Simulation summary

orthorhombic NiPt (Amm2, orthorhombic) (+1% [001] uniaxial strain) was studied in r²SCAN, where its unit-cell parameter a equals 4.308 Å, its lattice parameter b equals 7.928 Å, its lattice parameter c equals 4.686 Å, its D_calc equals 15.80 g/cm³, its mean nearest-neighbour (NN) spacing equals 2.577 Å and its shortest Pt–neighbor distance in the first coordination shell equals 2.559 Å.
rhombohedral Ca3O6S (R-3, rhombohedral) was studied in LDA, where its volume equals 10.7 Å³ per atom.
Within PET-OMat-S (machine-learned potential), KReF6 (Fm-3m) (+2% uniaxial strain along [110]) is found to have an E_strain of 0.190 meV/atom and a uniaxial stress (tension positive) of 0.114 GPa.
Within r²SCAN, ZrIr2SiGe (I4mm) (on the lattice of ZrNi2SiGe) is found to have a mean nearest-neighbour (NN) spacing of 2.381 Å and an avg. NN distance at the Ir site (4 neighbors) of 2.329 Å.
cubic HOY (F-43m, cubic) (cell parameters taken from LaOH) was studied in PBEsol, where its theoretical E_g (direct) equals 3.662 eV.
tetragonal Fe3Zn (I4/mmm, tetragonal) was studied in MACE-MPA-0 (machine-learned potential) (remark: doubtful: it relaxed to a cell whose proportions differ from the given one's by over 8%), where its Hill shear modulus equals 42.77 GPa, its polycrystalline Young's modulus (Hill) equals 116.6 GPa, its total energy with respect to the Fm-3m structure equals -1.54 meV/atom and its isotropic Poisson ratio (VRH) equals 0.363.
Cd5Hg3S8 (P3m1) (+0.8% biaxial strain in the (11-20) plane) was studied in HSE06, where its theoretical E_g (direct) equals 1.190 eV.
Within r²SCAN, orthorhombic ordered Cd0.2Hg0.6Mg0.2Se (Imm2, orthorhombic) (at 1.5 GPa) is found to have a d_max from Cd to its first coordination shell of 2.634 Å and a ΔV/V_0 of -2.760 %.
Within MACE-MPA-0 (machine-learned potential), cubic Nb2O7Sc2 (Fd-3m, cubic) is found to have a wavenumber of the lowest-lying optical phonon at the Brillouin zone centre (negative if imaginary) of -307.2 cm⁻¹.
FeO2Br (C2/m) (on the lattice of FeO2I) was studied in r²SCAN, where its largest local spin magnetic moment μ_spin equals 4.033 Bohr magnetons.
C16H4Cl4N4 (P-1) was studied in r2SCAN+rVV10, where its volume equals 12.3 Å³ per atom. Experimentally, C16H4Cl4N4 (P-1) has a volume of 12.89 Å³/atom (296 K, diffraction).
trigonal AgAl5PtRh (P3m1, trigonal) was studied in MACE-MPA-0 (machine-learned potential), where its wavenumber of the lowest-lying optical phonon at the Brillouin zone centre (negative if imaginary) equals 27.90 cm⁻¹.